Computed values

| formula | symmetry | system | functional | remark | result | lab value |
|---|---|---|---|---|---|---|
| Pt4 S3 Se7 V1 | Cm, no. 8 | Bi$_\text{Pt}$ (site 4 of 4), 25% Bi | rVV10 | - | electronic DOS in a window of about ±0.4 eV centered on the Fermi energy 0.487 states/eV per atom; spin polarization around the Fermi energy 33.90 %; total spin moment m$_s$ of the cell 1.27 Bohr magnetons; largest local magnetic moment (spin contribution) 1.366 Bohr magnetons | - |
| Ca1 Cu4 In8 | C2/m, no. 12 | - | r²SCAN+SOC | - | electronic DOS in a window of about ±0.4 eV centered on the Fermi energy 0.312 states/eV per atom | - |
| Pt1 W3 | Pm$\bar{3}$n, no. 223 | - | PET-OMAD-S (machine-learned potential) | - | formation energy from the elements 0.00 eV atom⁻¹ | - |
| (0001)-oriented Mo4 V1 surface | R$\bar{3}$m, no. 166 | 8.9 Å film | r²SCAN | - | average distance from each atom to its closest neighbor 2.543 Å; vertical distance between the film's topmost and bottommost nuclei 7.626 Å; minimum atomic pair distance r$_{min}$ 2.440 Å | - |
| WSi2C3 | - | (010) film, about 14 Å thick (on the ordered crystal's own axes) | r²SCAN | - | electronic DOS in a window of about ±0.2 eV centered on the Fermi energy 0.262 states/eV per atom | - |
| Ge2 Mg1 Pd1 Sr1 | I$\bar{4}$m2, no. 119 | - | HSE12s | - | calculated band-gap energy 0.00 eV | - |
| Al1 La1 Mg1 Ni1 | - | film, in (110) orientation,, about 8 Å thick (on the ordered crystal's own axes), with Ga for the outermost Al | HSE06 | - | WF 4.02 eV | - |
| (010)-oriented Ag2 Cu3 In1 surface | Cm, no. 8 | 6.1 Å film | HSE06 | - | calculated band-gap energy 0.00 eV | - |
| SrCuTeO6 | P312 | - | r²SCAN | - | electronic DOS in a window of about ±0.4 eV centered on the Fermi energy 0.286 states/eV per atom; spin polarization around the Fermi energy 92.15 %; largest local magnetic moment (spin contribution) 0.543 Bohr magnetons | - |
| Ba1 Ca1 Cu1 O3 | C2/m, no. 12 | - | HSE06 | doubtful: it includes the strain energy of another functional's geometry | formation energy from the elements -2.02 eV atom⁻¹ | - |
| 2H beta-GaSe | - | B$_\text{Se}$, 1 in 16 | vdW-DF | doubtful: the moment doesn't fit the electron count, so bands are partly filled on this k-mesh | calculated maximum gap around the Fermi energy 0.804 eV; calculated highest occupied to lowest unoccupied eigenvalue gap 0.000 eV | undoped GaSe (P63/mmc): band gap 2.0 eV |
| Ba9SrCa2 | P4/mmm | neutral Ca-on-Ba antisite (site 1 of 4), 24-atom cell | BEEF-vdW | - | electronic DOS in a window of about ±0.4 eV centered on the Fermi energy 1.554 states/eV per atom | - |
| (10$\bar{1}$0)-oriented In1 Sc1 Zn1 surface | P$\bar{6}$2m, no. 189 | 6.6 Å film | HSE06 | - | electronic DOS in a window of about ±0.2 eV centered on the Fermi energy 0.620 states/eV per atom | - |
| As3 Ga5 Se3 | Pmm2, no. 25 | - | PET-OMAD-S (machine-learned potential) | - | formation energy from the elements -0.42 eV atom⁻¹ | - |
| (001)-oriented Ga2 Ge4 Ir4 Sr1 surface | I$\bar{4}$2m, no. 121 | 13.4 Å film | LDA | doubtful: it includes the strain energy of another functional's geometry | surface energy 2.01 J m-2 | - |
| Ag1 Al2 Cu1 S1 Te3 | P1, no. 1 | - | LDA | - | formation energy from the elements -0.41 eV atom⁻¹ | - |
| α-Sn | - | Fe$_\text{Sn}$, 3.12% Fe | r²SCAN | doubtful | spin polarization around the Fermi energy 23.82 %; total spin moment m$_s$ of the cell 4.734 Bohr magnetons | - |
| (10$\bar{1}$0)-oriented Ir1 Ru1 surface | P$\bar{3}$m1, no. 164 | 9.4 Å film | WC | - | electronic DOS in a window of about ±0.2 eV centered on the Fermi energy 1.360 states/eV per atom | - |
| Zr2Ti3Al | P-62c | neutral Al-on-Zr antisite, 36-atom cell | SCAN+rVV10 | - | electronic DOS in a window of about ±0.4 eV centered on the Fermi energy 1.120 states/eV per atom | - |
| Au2 In1 Mg4 | R$\bar{3}$m, no. 166 | Mg$_\text{i}^{0}$, 28-atom cell | revTPSS | - | electronic DOS in a window of about ±0.4 eV centered on the Fermi energy 0.311 states/eV per atom | - |
| (10$\bar{1}$0)-oriented Ga3 Ge2 Mg3 Pt1 surface | P$\bar{6}$2m, no. 189 | 5.8 Å film | GGA-PBEsol | - | calculated band-gap energy 0.00 eV | - |
| MgZn5S5Se | R3m | - | r²SCAN | - | a 3.873 Å; c 57.07 Å | - |
| O8 Ti3 W1 | P2, no. 3 | - | r²SCAN | - | crystallographic density D$_x$ 5.947 g cm⁻³; average distance from each atom to its closest neighbor 1.921 Å; a 4.584 Å; cell length b 5.562 Å; c 4.988 Å; cell angle beta (conventional cell) 90.53 ° | - |
| (11$\bar{2}$0)-oriented Mg1 Pb4 S2 Se3 surface | R3m, no. 160 | 6.2 Å film | TASK | doubtful: the cells may differ in a second way, such as a distortion that only some of them made, so their differences needn't come from the stated change | valence band maximum below the vacuum level 4.58 eV | - |
| Hf2TiInN | P4/mmm | neutral In-on-Ti antisite, 30-atom cell | GGA-PBEsol | doubtful: the moment doesn't fit the electron count, so bands are partly filled on this k-mesh | total spin moment m$_s$ of the cell 1.236 Bohr magnetons; largest local magnetic moment (spin contribution) 0.148 Bohr magnetons | - |
| Cd1 Mg1 S1 Se1 | Cm, no. 8 | Se$_\text{S}^{0}$ (next to 2 Cd and 2 Mg), 36-atom cell | HSE06 | - | calculated maximum gap around the Fermi energy 2.612 eV; calculated highest occupied to lowest unoccupied eigenvalue gap 2.612 eV | - |
| CsScMnBr6 | P312 | Cl substituting for Br, 16.7% Cl | PBEsol+DMFT | - | maximum long-time d-shell magnetic moment in the paramagnetic phase 4.874 Bohr magnetons; largest instantaneous d-electron local moment 4.887 Bohr magnetons | - |
| Bi2 O7 Si2 | C2/m, no. 12 | In$_\text{Si}$, 1 in 6 | GGA-PBEsol | - | substitution energy E$_{sub}$ 6.01 eV | - |
| Ge3 Nb4 W1 | I4/mcm, no. 140 | - | GGA-PBEsol | - | lowest optical phonon frequency at Γ (imaginary shown as negative) 89.21 1/cm | - |
| Hf1 O8 Sr4 Ti1 | Cmmm, no. 65 | - | r²SCAN | doubtful | harmonic mean of the directional hole effective masses 1.549 m0 | - |
| B1 C1 P2 Ru4 Y2 | C2/m, no. 12 | - | GGA-PBEsol | - | volume per atom 14.5 Å^3/atom | - |
| (110)-oriented H1 Ru1 surface | Fm$\bar{3}$m, no. 225 | 9.8 Å film | r²SCAN | - | vertical distance between the film's topmost and bottommost nuclei 8.442 Å; minimum atomic pair distance r$_{min}$ 1.882 Å | - |